Calculated properties

zinc-blende GaP in No. 216; PBE+D3; bulk modulus B: 77 GPa [expt.: bulk modulus = 88.7 GPa]
Re2Sn2AsS7 in No. 8, pair in the middle configuration; rev-vdW-DF2; density of states within about 0.4 eV of the Fermi energy: 0.295 states/eV per atom
MnFe2Pt3Ni6 in Pmm2, Li substituting for Ni (site 1 of 6), 16.7% Li; PBEsol; density of states within about 0.4 eV of the Fermi energy: 0.806 states/eV per atom; spin polarization near the Fermi level: -25.75 %; cell spin magnetic moment: 13.36 μ_B; largest local spin magnetic moment μ_spin: 3.352 μ_B
ε-InSe in No. 187, free-standing 2D crystal, layer count 2; PBE+D3(BJ); theoretical direct band gap: 1.094 eV [expt.: InSe (P-6m2): optical gap = 1.9 eV (film, 2 layers, 300 K, photoluminescence)]
TiVC2 in P4/mmm, Mn substituting for Ti, 1 in 8; SevenNet-0 (machine-learned potential); ΔE_sub: 2.0 eV
VNbC2 (vanadium niobium carbide) in No. 166, neutral O_i, 28 atoms per supercell; r2SCAN; density of states within about 0.4 eV of the Fermi energy: 0.401 states/eV per atom
GaS (gallium sulfide) in No. 166, free-standing 2D crystal, number of layers: 1; PBE+D3(BJ); directionally averaged hole effective mass (harmonic mean): 3.699 mₑ
In in Im-3m; MACE-MPA-0 (machine-learned potential); V/N: 27 Å3/atom [expt.: In (I4/mmm): volume = 26.02 Å³/atom (diffraction)]
Li5AlO4 in Pmmn, (010) surface, 6.4 Å film; r2SCAN; surface energy σ: 1.1 J m-2
GeSiO4 in No. 65, (100) surface plane, 9.2 Å slab; PBE; surface energy σ: 1.1 J m-2
Cr2PAs in Pmn21, (100) surface, 7.8 Å film; PBE (remark: doubtful: it includes the strain energy of another functional's geometry); surface energy σ: 1.8 J m-2
Zn2BeS2Te in No. 44, neutral Te_S (next to 4 Zn), 30 atoms per supercell; PBE; mean outward displacement of first-shell atoms from the defect site: 0.222 angstrom; largest displacement magnitude among host-lattice atoms: 0.259 angstrom